DFT results

r²SCAN predicts that Sc3YN2 in P63/mmc (-2.4% biaxial strain in the (0001) plane) has a volume of 16 A^3/atom. LDA gives ZnHgCd₂S₄ in Pm (under biaxial strain of -1.5% in the (001) plane) a volume of 23 A^3/atom. PET-OMat-S (machine-learned potential) gives Ni₂Au₅ in I4/mmm (external pressure of 2 GPa) a volume of 16 A^3/atom. PET-OMat-S (machine-learned potential) predicts that delafossite GaCuO₂ in R-3m has a volume of 11 A^3/atom. Experiment gives GaCuO2 (R-3m) a volume of 11.32 Å³/atom (diffraction). r²SCAN gives NbTaSr₂N₂O₄ in P4bm a volume of 13 A^3/atom. r2SCAN+D3(BJ) predicts that C₁₅H₇Cl₂N₄O₂ in P2₁/c (external pressure of 1 GPa) has a volume of 11 A^3/atom. In the lab, C15H7Cl2N4O2 (P21/c) at ambient pressure shows a volume of 11.85 Å³/atom (293 K, diffraction). PET-MAD-S 1.6 (machine-learned potential) predicts that SnZnSb₂ in I-42d (under uniaxial strain of +0.8% in the [110] direction) has a volume of 32 A^3/atom. SevenNet-l3i5 (machine-learned potential) predicts that Zn₂LaSrSi₂ in P-3m1 (under biaxial strain of +2.25% in the (0001) plane) has a volume of 24 A^3/atom.